Computed values

PET-OMat-S (machine-learned potential) predicts that V4Co4N (space group Imm2) (-3% uniaxial strain along [010]) has a volume of 11.1 Å^3/atom.

PBEsol+D3(BJ) gives trigonal Al₂NP (space group P3m1, no. 156) (+1% biaxial strain in the (0001) plane) a frequency of the lowest Γ-point optical mode (negative values denote imaginary frequencies) of 139.9 cm^-1.

rSCAN predicts that beta-MoB (space group Cmcm) has an average DOS within approximately ±0.2 eV of the Fermi level of 0.423 states/eV per atom and an average Fermi velocity of 6.034 10⁵ m/s.

MACE-MPA-0+D3(BJ) (machine-learned potential) predicts that monoclinic HfTi₃O₈ (space group C2/m, no. 12) (+4.5% biaxial strain in the (100) plane) has a volume of 11.3 Å^3/atom.

DFT (PBEsol) gives MgSb2 (space group P21/m) a volume of 25.9 Å^3/atom.

SevenNet-0+D3(BJ) (machine-learned potential) gives trigonal YScAl₂O₆ (space group P3̄m1, no. 164) a bulk modulus K of 186 GPa.

SCAN gives tetragonal Sr₂RuNbO₆ (space group I4/m, no. 87) a net spin moment of 0.10 μ_B/atom.

DFT (PBEsol) gives monoclinic Sc₃AlN₄ (space group C2/m, no. 12) a heat of formation of -1.84 eV atom⁻¹.

DFT (PBE) predicts that tetragonal HgZn₄S₅ (space group I4̄m2, no. 119) has a mass density of 4.827 g cm⁻³, an average nearest-neighbor distance of 2.385 Å, an a of 3.910 Å, a c-axis lattice parameter of 28.01 Å and a mean distance between the mercury site and the 4 closest atoms of 2.571 Å.

PET-OMat-S (machine-learned potential) gives trigonal HfTa₅C₆ (space group P3̄m1, no. 164) (-2.4% uniaxial strain along [0001]) an E_strain of 7.886 meV atom⁻¹ and a uniaxial stress (tension positive) of -9.367 GPa.

PW91 gives trigonal YIn₂N₃ (space group P3̄m1, no. 164) an average electron effective mass of 0.12 m0.

PBE+D3(BJ) gives chloromagnesite (magnesium chloride) (+3% biaxial strain in the (0001) plane, other dimensions held) a low-frequency dielectric constant of 5.8.

PET-OMat-S (machine-learned potential) gives B2 MgAu (space group Pm-3m) (+1.5% biaxial strain in the (111) plane) (remark: without LO-TO splitting) a highest optical phonon frequency at Γ of 195 cm^-1.

PW91 predicts that InB2N3 (space group P3m1) (-3.6% uniaxial strain along [0001]) has a volume of 8.8 Å^3/atom.

DFT (PBE) gives monoclinic PtNiGe₂ (space group P2₁/m, no. 11) (+1% biaxial strain in the (001) plane) an average DOS within approximately ±0.2 eV of the Fermi level of 0.372 states/eV per atom, an E_strain of 1.821 meV atom⁻¹ and an average of the two in-plane principal stresses (tension taken as positive) of 1.980 GPa.

rSCAN gives hexagonal manganese telluride (space group P6₃/mmc, no. 194) (+3.38% shear strain between [0001] and [11-20]) a net spin moment of 0.00 μ_B/atom.

DFT (PBEsol) predicts that orthorhombic FeCoPtNi (space group Pmmm, no. 47) has a net spin moment of 1.39 μ_B/atom. Experiment gives Fe0.25Co0.25Ni0.25Pt0.25 (alloy, Fm-3m) a saturation moment per atom of 1.464 μB (magnetization isotherm at 50 K).

MACE-MPA-0 (machine-learned potential) predicts that Pb2CoMgO4 (space group P4/mmm) (remark: doubtful: it relaxed to a cell whose proportions differ from the given one's by over 8%) has a frequency of the lowest Γ-point optical mode (negative values denote imaginary frequencies) of -115.1 cm^-1.

optB86b-vdW predicts that hexagonal zirconium nitride (space group P6₃/mmc, no. 194) (started as P-3m1) (remark: doubtful) has an average Fermi velocity of 4.588 10⁵ m/s.

DFT (PBE) predicts that hexagonal tungsten trioxide (space group P6/mmm, no. 191) has a theoretical smallest valence-to-conduction band gap at the same k-point of 1.363 eV. Experiment gives WO3 (P21/c) a smallest direct gap of 3.5 eV (direct optical gap, photoelectrochemical).

r2SCAN+rVV10 predicts that trigonal CoAg₃Cu₂Sn₆ (space group P3̄m1, no. 164) (+3% uniaxial strain along [11-20]) has an average DOS within approximately ±0.4 eV of the Fermi level of 0.428 states/eV per atom.

DFT (PBEsol) gives Cs2WCl6 (space group Fm-3m) (on the lattice of Rb2WCl6) an average nearest-neighbor distance of 2.609 Å and a mean distance between the cesium site and the 12 closest atoms of 3.485 Å.

DFT (PBE) predicts that alpha-titanium aluminum carbide 312 has an average DOS within approximately ±0.4 eV of the Fermi level of 0.331 states/eV per atom.

DFT (PBEsol) predicts that tetragonal LaAgCoGe₂ (space group I4̄m2, no. 119) (on the lattice of LaCuCoGe2) has an average DOS within approximately ±0.2 eV of the Fermi level of 0.735 states/eV per atom, a spin polarization ratio near the Fermi energy of -45.33 % and a largest local spin magnetic moment μ_spin of 0.983 μB.